r2SCAN+rVV10 run on monoclinic SrCrF5 [C2/c, monoclinic], substitutional oxygen impurity at the fluorine site (site 3 of 3), 1 in 20 finished: substitution energy = 2.84 eV
r²SCAN run on tetragonal Sc4GeS3 [I4/mmm, tetragonal] finished: density of states within about 0.2 eV of the Fermi level = 0.370 states/eV per atom
GFN1-xTB (tight binding) run on triclinic Ge5Si3C6 [P1, triclinic] finished: density of states within about 0.4 eV of the Fermi level = 0.069 states/eV per atom
r2SCAN+D3(BJ) run on monoclinic HfTiS2Se2 [Pm, monoclinic] finished: formation energy = -1.57 eV per atom
TASK run on SrAu2Cu [R-3m] finished: density of states within about 0.2 eV of the Fermi level = 0.226 states/eV per atom, mean Fermi velocity = 8.815 10⁵ m/s
AM05 run on NaPbIrH6 [F-43m], Ni substituting for Ir, 1 in 4 finished: calculated widest gap near the Fermi level = 1.261 eV, calculated gap between filled and empty levels = 0.000 eV
PBEsol+SOC run on MgLa2GeO6 [R-3], Hf substituting for Mg, 1 in 4 (remark: doubtful: the moment doesn't fit the electron count, so bands are partly filled on this k-mesh) finished: net spin moment of the cell = 1.719 μB, largest spin moment on one atom = 0.547 μB, largest orbital moment on one atom, in size = 0.060 μB
HSE06 run on orthorhombic K7TaAs4 [Pmn2_1, orthorhombic], neutral potassium monovacancy (9-fold site), 24-atom cell (remark: doubtful: the k-mesh, or the interpolation on it, may be too coarse) finished: calculated widest gap near the Fermi level = 1.286 eV [observed: undoped K7TaAs4 (Pmn21): band gap 1.8 eV]
HISS run on FrInO2 [I-42d], (110) surface, 20.2 Å film finished: calculated smallest direct gap = 3.513 eV
HSEsol run on hexagonal Au5Cu [P-62m, hexagonal], (10-10)-oriented surface, 4.2 Å film (remark: doubtful: it includes the strain energy of another functional's geometry) finished: surface energy = 1.33 J/m²
vdW-DF-cx run on RbClF [I4/mmm], (100) surface, 7.9 Å film finished: surface energy = 0.49 J/m²
GGA-PBEsol run on D019 MoCo3, substitutional nickel impurity at the molybdenum site, 1 in 6 finished: spin polarisation near the Fermi level = -14.95 %, net spin moment of the cell = 11.1 μB, largest spin moment on one atom = 0.856 μB
GGA-PBEsol run on Na2Te3Mo3O16 [C2], neutral O vacancy (site 6 of 8), 24-atom cell (remark: doubtful: the result may have an error that comes from the set-up or the analysis) finished: largest spin moment on one atom = 0.453 μB
r²SCAN run on rhombohedral magnesium hafnate [R-3, rhombohedral], (10-11)-oriented surface, 17.5 Å film finished: electron affinity = 2.18 eV
HSE06+D3(BJ) run on orthorhombic copper(I) dicyanamide [Cmcm, orthorhombic] finished: calculated widest gap near the Fermi level = 3.703 eV, calculated gap between filled and empty levels = 3.703 eV
r2SCAN+rVV10 run on triclinic CuWO4 [P-1], Fe substituting for Cu, 1 in 4 (remark: not the ground state) finished: net spin moment of the cell = 7 μB, largest spin moment on one atom = 3.970 μB
LDA run on orthorhombic Ge2SSe [Pmc2_1, orthorhombic], atomically thin sheet, 2 layers finished: calculated smallest direct gap = 1.190 eV [observed: bulk Ge2SSe (alloy, Pnma): smallest direct gap 1.38 eV (polarised absorption and photoreflectance)]
HSE06 run on hexagonal Mg3PtAl3Ge2 [P-62m, hexagonal], (10-10)-oriented surface, 17.5 Å film finished: calculated band gap = 0.00 eV
r2SCAN+rVV10 run on monoclinic Ca3Ni2Ga3 [C2/m, monoclinic] finished: formation energy = -0.43 eV per atom
GGA-PBEsol run on hexagonal Sc3MnAl3Si2 [P-62m, hexagonal] (remark: not the ground state; without LO-TO splitting) finished: highest zone-center phonon frequency = 370 cm⁻¹
r²SCAN run on TaW6Al [P4/mmm], Ge substituting for Al, 1 in 4 finished: substitution energy = 0.77 eV
r²SCAN run on hexagonal Mn3Ge finished: spin polarisation near the Fermi level = -28.89 %, largest spin moment on one atom = 3.566 μB [observed: ordered moment 2.4 μB (D0_19, for Mn, 77 K, composition Mn3.4Ge)]
GGA-PBEsol run on CrZrTaC3 [Imm2] finished: net magnetic moment = 0.31 μB per atom
GGA-PBEsol run on rhombohedral SnHgS2 [R-3m, rhombohedral], (11-20)-oriented surface, 5.4 Å film finished: surface energy = 0.47 J/m²